Task: estimate the r2SCAN meta-GGA result for SnCdCu2SeTe3 (Cm) (-2% uniaxial strain parallel to [100]).
Answer: volume per atom 28.5 Å³ per atom

Task: estimate the PET-OMat-S (machine-learned potential) result for In2Ge2O7 (Fd-3m).
Answer: volume per atom 11.0 Å³ per atom
When In2Ge2O7 (C2/m) is measured, the volume is 12.73 Å³/atom (300 K, diffraction).

Q: What does r2SCAN meta-GGA give for Sn2Cu2Ag4SOTe6 (Cm)?
A: The volume per atom is 27.0 Å³ per atom.

Q: What does rVV10 give for CH7N7O4 (Pc) (at 3 GPa)?
A: The volume per atom is 8.1 Å³ per atom.
In experiments on CH7N7O4 (Pc) at ambient pressure, the volume is 9.59 Å³/atom (293 K, diffraction).

Task: estimate the MACE-MPA-0 (machine-learned potential) result for chalcopyrite AgAlSe2 (I-42d).
Answer: volume per atom 25.4 Å³ per atom
As measured, it has a volume of 23.83 Å³/atom (diffraction).

Task: estimate the DFT (PBEsol) result for Ca3PdGa3Ge2 (P-62m).
Answer: volume per atom 19.8 Å³ per atom

Q: What does DFT (PBEsol) give for InAgTe2 (P-4m2)?
A: The volume per atom is 33.0 Å³ per atom.
Experiment gives InAgTe2 (I-42d) a volume of 33.02 Å³/atom (diffraction).

Q: What does r2SCAN meta-GGA give for MoZn2O4 (C2/c)?
A: The volume per atom is 13.3 Å³ per atom.

Task: estimate the r2SCAN+rVV10 result for N (Cmcm) (at 3 GPa).
Answer: volume per atom 14.8 Å³ per atom

Task: estimate the HSE06+D3(BJ) result for C4H6I2N2Zn (Cmcm) (at 2 GPa).
Answer: volume per atom 14.5 Å³ per atom
Measurements on C4H6I2N2Zn (Cmcm) at ambient pressure find a volume of 17.37 Å³/atom (220 K, diffraction).

Q: What does MACE-MPA-0 (machine-learned potential) give for MgZn3Hf4N8 (C2)?
A: The volume per atom is 13.9 Å³ per atom.

Q: What does DFT (PBEsol) give for Zn17Y2 (R-3m) (+1.2% isotropic strain within the (0001) plane)?
A: The volume per atom is 15.4 Å³ per atom.
Experimentally, unstrained Zn17Y2 (R-3m) has a volume of 16.07 Å³/atom (diffraction).

Q: What does r2SCAN+D3(BJ) give for MoIn6O12 (R-3)?
A: The volume per atom is 12.2 Å³ per atom.

Task: estimate the rev-vdW-DF2 result for Nb2MoTe6 (C2/m).
Answer: volume per atom 26.5 Å³ per atom

Task: estimate the DFT (PBEsol) result for MgCdZnSe2S (P1) (P1 order with 56% unlike pairs).
Answer: volume per atom 24.3 Å³ per atom

Q: What does PET-OMAD-S (machine-learned potential) give for Sn4HgPt2 (R-3m)?
A: The volume per atom is 22.8 Å³ per atom.

Task: estimate the DFT (PBEsol) result for In3Au8Ag (R3m).
Answer: volume per atom 19.4 Å³ per atom

Q: What does PET-OMat-S (machine-learned potential) give for RuMn (Pm-3m)?
A: The volume per atom is 13.4 Å³ per atom.

Task: estimate the DFT (PBEsol) result for Li2CdSiTe4 (I-42m).
Answer: volume per atom 29.7 Å³ per atom

Task: estimate the rVV10 result for C6H6ClN (P21/m).
Answer: volume per atom 10.5 Å³ per atom

Task: estimate the r2SCAN+rVV10 result for Sn3Si5C8 (P3m1) (at 0.5 GPa).
Answer: volume per atom 13.0 Å³ per atom

Q: What does r2SCAN meta-GGA give for Ge2Si3 (Imma) (+1% isotropic strain within the (010) plane)?
A: The volume per atom is 21.4 Å³ per atom.

Task: estimate the SG4 result for BiNiNb2 (P21/m).
Answer: volume per atom 17.8 Å³ per atom

Q: What does r2SCAN meta-GGA give for CuNa5N2 (I4/mmm) (+0.5% uniaxial strain parallel to [001])?
A: The volume per atom is 23.1 Å³ per atom.